Simulation summary

formula, space group, theory, mean atomic volume [Å3/atom], observed
VRh₃, P6₃/mmc, PET-OMat-S (machine-learned potential), 13.7, VRh3 (Pm-3m): volume = 13.66 Å³/atom (diffraction)
Ag₂HgBr₄, I-42m, r2SCAN, 32.1, -
ZrTiGe, P-62m, r2SCAN, 18.1, -
RuAl12, Im-3, r2SCAN, 16.0, -
Au₈In, C2/m, PET-MAD-S 1.6 (machine-learned potential), 18.2, -
CaMg2ZnN, P4/mmm, PBEsol, 17.7, -
Ca₂CdI₆, C2/m, r²SCAN+D3(BJ)-ATM, 39.4, -
MgYAl₄, Immm, r²SCAN+rVV10, 19.7, -
Pb₄SnSe₃TeS, Pm, PET-OMAD-S (machine-learned potential), 28.6, -
Cs₂CaCd₂S₄, C2/m, PET-OMAD-S (machine-learned potential), 27.9, -
CsNa₂F₃, Immm, PBEsol, 17.3, -
Sc₈Sn₂Se₃S₃, C2/m, r2SCAN, 20.7, -
BaMoSbO₆, P312, PBEsol, 15.5, -
HfB, Cmcm, PBEsol, 12.7, -
Li4ScIn3Te8, C2/m, r2SCAN, 27.1, -
Nb₄W₅, I4/mmm, PET-OMat-S (machine-learned potential), 17.0, -
Tl2LiAgI2Cl2, Pmm2, HSE06, 33.0, -
RuCoAl, Cmcm, PET-OMat-S (machine-learned potential), 13.0, -
Lu₃Sc₃Ru₄Al₂, I4/mmm, r2SCAN, 18.5, -
Au₄InSb₃O₈, R-3m, PBEsol, 16.4, -
Zr₃Co₂Ag, P4/mmm, MACE-MPA-0 (machine-learned potential), 17.6, -
Ta3NbMn2In2, I4/mmm, MACE-MPA-0 (machine-learned potential), 17.0, -
Al3InN4, Pm-3m, SevenNet-0 (machine-learned potential), 9.9, -
CsI₂, C2/m, AM05, 59.3, -
RaPtCl₆, R-3m, PBEsol, 25.7, -
AcLa₂O₄Br, P4/mmm, PBEsol, 20.1, -
CoPd, P-6m2, EAM (force field), 13.2, -
V₅RhPt₄, P4/mmm, r2SCAN, 13.9, -
Y₄Ga₂Sn₃Ge, Cm, MACE-MPA-0 (machine-learned potential), 24.9, -
RuIrPd, P3m1, PET-OMAD-S (machine-learned potential), 14.0, -
Pb₂HgO₂Cl₂, C2/m, r²SCAN+rVV10, 21.6, -
InSnSe₃, P-31m, r²SCAN+rVV10, 27.8, -